| Compound | Space group | System | Theory | Remark | Volume [Å³ per atom] | lab value |
|---|---|---|---|---|---|---|
| BaO6SrZr2 | Amm2, #38 | - | DFT (LDA) | - | 14.0 | - |
| cubic CsF3Pb | - | - | SevenNet-0 (machine-learned potential) | - | 23.5 | volume 21.77 Å³/atom (diffraction) |
| As2In5Sb3 | R3m, #160 | - | DFT-PBE | - | 33.7 | - |
| Cd3O4Zn | P1, #1 | - | DFT-PBE | doubtful: the cells may differ in a second way, such as a distortion that only some of them made, so their differences needn't come from the stated change | 13.1 | - |
| Ruddlesden-Popper Ba2S4Zr | - | biaxially strained by +1% in the (001) plane | PET-OMAD-S (machine-learned potential) | - | 27.5 | - |
| β-O3Sb2 | - | - | SevenNet-0+D3(BJ) (machine-learned potential) | - | 16.2 | volume 16.50 Å³/atom (diffraction) |
| AlGaP2 | Cm, #8 | - | DFT-PBEsol | - | 20.3 | - |
| Na2CoGaO4 | C2/m | +1.6% uniaxial strain along [010] | DFT-PBEsol | - | 9.9 | - |
| I2O6Zn | P2_1, #4 | biaxially strained by +0.75% in the (001) plane | DFT-PBEsol | - | 14.4 | - |
| CdZnSe2 | R3m | - | DFT (LDA) | - | 24.8 | - |
| half-Heusler FeSbV | - | - | DFT-PBEsol | - | 15.6 | - |
| Ni4HfZrSi4 | Cmmm | +0.5% uniaxial strain along [010] | PET-OMat-S (machine-learned potential) | - | 13.7 | - |
| wurtzite AlAs | P63mc | +3% biaxial strain in the (0001) plane | revPBE+D3(BJ) | - | 23.2 | unstrained AlAs (F-43m): volume 22.67 Å³/atom (diffraction) |
| HfNTi | Cmmm, #65 | -1.2% strain applied along the [010] axis | MACE-MPA-0 (machine-learned potential) | - | 13.9 | - |
| S3Sb4Te3 | Immm, #71 | under an applied pressure of 8 GPa | DFT-PBEsol | - | 24.0 | - |
| CoCs2Se2 | Ibam, #72 | - | DFT-PBEsol | not the ground state | 33.3 | - |
| In2AlGaP4 | P3m1 | - | DFT-PBEsol | - | 22.7 | - |
| BCoFe | Fmmm, #69 | - | MACE-MPA-0 (machine-learned potential) | - | 8.9 | - |
| Nb4P5Ta | P-6m2, #187 | - | PET-OMat-S (machine-learned potential) | - | 16.1 | - |
| Ge2Si3Sn | P3m1, #156 | - | PET-MAD-S 1.6 (machine-learned potential) | - | 23.2 | - |
| PbSe2Ta | P-6m2, #187 | -2% strain applied along the [11-20] axis | DFT (LDA) | - | 22.9 | unstrained PbSe2Ta (P-6m2): volume 23.96 Å³/atom (diffraction) |
| Ge2O6Ti | C222, #21 | - | MACE-MPA-0 (machine-learned potential) | - | 18.0 | - |
| Sr2TiZrO6 | P4/mmm | - | DFT (LDA) | - | 12.6 | - |
| NaCl-type SnTe | - | under an applied pressure of 3 GPa | DFT-r2SCAN | - | 30.4 | SnTe (Fm-3m) at ambient pressure: volume 31.45 Å³/atom (diffraction) |